Simulation summary

Compound  Symmetry  Case  Method  Remark  Result  experimental value
InTe  Fm-3m  -1% uniaxial strain along [111]  HISS  -  volume 29.7 Å³ per atom  unstrained InTe (Fm-3m): volume = 29.22 Å³/atom (diffraction)
AlBP2  No. 156  +0.5% axial strain in the [1-100] direction  DFT (r2SCAN)  -  lattice constant a 3.521 Å; lattice constant c 5.984 Å; density 2.586 g/cm³; mean distance to the nearest neighbour 2.088 Å; shortest distance from Al to its first shell of neighbours 2.262 Å; longest distance from Al to its first shell of neighbours 2.374 Å  -
Ti3Rh2Pd  P4/mmm  -  DFT-PBEsol  without LO-TO splitting  highest zone-center phonon 280 cm⁻¹  -
RbSbO2  No. 15  -  PET-OMAD-S (machine-learned potential)  -  lowest optical phonon at the zone centre (negative if imaginary) 55.41 cm⁻¹  -
CsH2N  No. 11  -  DFT (r2SCAN)  without LO-TO splitting  highest zone-center phonon 3439 cm⁻¹  -
Ca4SeSF4  C2/m  -  DFT-PBEsol  -  electron effective mass 0.59 electron masses  -
LaYCu2O4  No. 164  -  DFT-PBEsol  -  elastic constant C33 240.7 GPa; elastic constant C44 11.23 GPa; Poisson's ratio (Hill average) 0.388  -
LaW2Si2C  No. 123  -  HISS+SOC  -  density of states within about 0.4 eV of the Fermi level 0.264 states/eV per atom  -
HfPdGe  No. 216  -  rSCAN  -  volume 18.9 Å³ per atom  -
FeGaGe  No. 216  -  DFT (LDA)  -  density of states within about 0.2 eV of the Fermi level 0.807 states/eV per atom; mean Fermi velocity 4.375 10⁵ m/s  -
In4NAs3  No. 156  under an applied pressure of 3 GPa  GFN1-xTB (tight binding)  -  volume 23.5 Å³ per atom  -
Ca2WSeO8  I-4  -  DD-r2SCANH  -  calculated band gap 7.26 eV  -
tetragonal barium lead oxide  No. 140  (100) biaxial strain, ε_∥ = +2%, ε_⊥ = 0  PBE0  -  calculated smallest direct gap 0.973 eV; energy relative to the unstrained cell 10.60 meV/atom; mean in-plane stress, positive in tension 5.119 GPa  -
PdPbF6  No. 148  -  HSE12s+SOC  doubtful: it relaxed to a cell whose proportions differ from the given one's by over 8%  calculated band gap 3.53 eV  -
CaO2 (calcium dioxide)  No. 71  biaxial ε_∥ = -1.5%, (100) plane  DFT-PBEsol  without LO-TO splitting  highest zone-center phonon 904 cm⁻¹  -
ordered GaP0.25As0.25Sb0.5  No. 156  using the In4PAsSb2 cell parameters  hybrid DFT (HSE06)  -  calculated band gap 0.00 eV  -
CsGaSe2  No. 15  under an applied pressure of 2 GPa  DFT (r2SCAN)  -  static dielectric constant 7.3  -
MoAs (molybdenum monoarsenide)  No. 187  -  DFT-PBEsol  -  elastic Debye temperature 474.2 K  -
Ga4NSb2As  No. 121  -  PET-OMat-S (machine-learned potential)  -  volume 22.8 Å³ per atom  -
Pb6S2Te3Se  Cm  -  hybrid DFT (HSE06)  -  mean distance from Se to its 6 nearest neighbours 3.122 Å  -
greenockite (cadmium monosulfide)  -  +1.5% axial strain in the [1-100] direction  hybrid DFT (HSE06)  -  calculated band gap 1.95 eV  unstrained CdS (P63mc): band gap = 2.42 eV (bulk)
Rb2CuBr3Cl  No. 38  using the Rb2AgBr3Cl cell parameters  DFT (LDA)  -  largest spin moment on one atom 0.000 μB  -
TiSSe  No. 31  using the SnSSe cell parameters  HSE06+D3(BJ)  -  calculated smallest direct gap 1.182 eV  -
α-GeTe  R3m  +3% uniaxial strain along [11-20], other dimensions held  WC  -  energy relative to the unstrained cell 6.982 meV/atom; uniaxial stress, positive in tension 2.934 GPa  -